Calculated properties

Crystal & Symmetry & Case & Theory & V/N [Å³/atom] & lab value \\
\hline
Au$_{5}$Cu$_{3}$Sn$_{8}$ & P2/m, monoclinic & uniaxial [001] strain of -1% & PET-MAD-S 1.6 (machine-learned potential) & 21.2 & - \\
AgCu11Al4 & P-4m2 & +0.5% biaxial strain in the (001) plane & PET-OMAD-S (machine-learned potential) & 12.3 & - \\
AgInSi & I4mm, tetragonal & - & PBEsol & 18.7 & - \\
GaAl$_{6}$P$_{7}$ & R3m, rhombohedral & uniaxial [1$\bar{1}$00] strain of +3% & PBEsol & 20.7 & - \\
WMo & Cmmm, orthorhombic & under biaxial strain of -1.5% in the (010) plane & PET-OMAD-S (machine-learned potential) & 15.3 & - \\
PbTiO$_{2}$S & P4/mmm, tetragonal & - & PBEsol & 15.1 & - \\
LaPbAlTiO6 & I-4m2 & - & MACE-MPA-0 (machine-learned potential) & 11.8 & - \\
GeSi$_{2}$N$_{4}$ & Pm, monoclinic & at 5 GPa & GFN1-xTB (tight binding) & 11.5 & - \\
Nb$_{2}$AsP & Imm2, orthorhombic & under biaxial strain of +2% in the (001) plane & PET-OMAD-S (machine-learned potential) & 16.7 & - \\
Hf$_{3}$Mo$_{3}$Sn$_{2}$ & R32, rhombohedral & under biaxial strain of -2.4% in the (11$\bar{2}$0) plane & SevenNet-l3i5 (machine-learned potential) & 18.5 & - \\
Mg4HfTiO8 & P2221 & - & SevenNet-0 (machine-learned potential) & 11.5 & - \\
TaVC$_{2}$ & P$\bar{6}$m2, hexagonal & at 3 GPa & r2SCAN+rVV10 & 9.9 & - \\
MoFe$_{2}$Al & I4/mmm, tetragonal & under biaxial strain of -1.5% in the (001) plane & r²SCAN & 12.8 & - \\
SnGeSi$_{14}$ & P$\bar{4}$2m, tetragonal & uniaxial [100] strain of -4.5% & GFN1-xTB (tight binding) & 22.3 & - \\
Ta$_{2}$NbW$_{2}$C$_{5}$ & C2/m, monoclinic & uniaxial [001] strain of -0.75% & r²SCAN & 10.9 & - \\
Ca$_{6}$As$_{2}$Cl$_{3}$Br$_{3}$ & P$\bar{4}$m2, tetragonal & - & PBEsol & 27.6 & - \\
MoP & P-6m2 & +0.8% uniaxial strain along [0001] & r²SCAN & 14.5 & unstrained MoP (P-6m2): volume 14.35 Å³/atom (diffraction) \\
Sr$_{3}$HfTi$_{2}$O$_{9}$ & P4/mmm, tetragonal & under biaxial strain of -1% in the (100) plane & r²SCAN & 12.5 & - \\
hexagonal diamond Sn & P63/mmc & - & r²SCAN & 35.2 & Sn (I41/amd): volume 27.05 Å³/atom (diffraction) \\
Hf$_{3}$NbN$_{4}$ & P$\bar{1}$, triclinic & C2/m ordering, 42% unlike pairs & PBE & 11.5 & - \\
In$_{3}$GaAs$_{4}$ & Pm, monoclinic & - & MACE-MPA-0+D3(BJ) (machine-learned potential) & 27.3 & - \\
rutile-type IrO$_{2}$ & - & under biaxial strain of -1.5% in the (001) plane & PET-OMat-S (machine-learned potential) & 10.8 & unstrained IrO2 (P42/mnm): volume 10.68 Å³/atom (diffraction) \\
TiTaCo$_{6}$ & P4/mmm, tetragonal & uniaxial [100] strain of +2.4% & LDA & 11.0 & - \\
CdZn$_{3}$O$_{4}$ & Cm, monoclinic & under biaxial strain of -2% in the (100) plane & PBEsol & 12.6 & - \\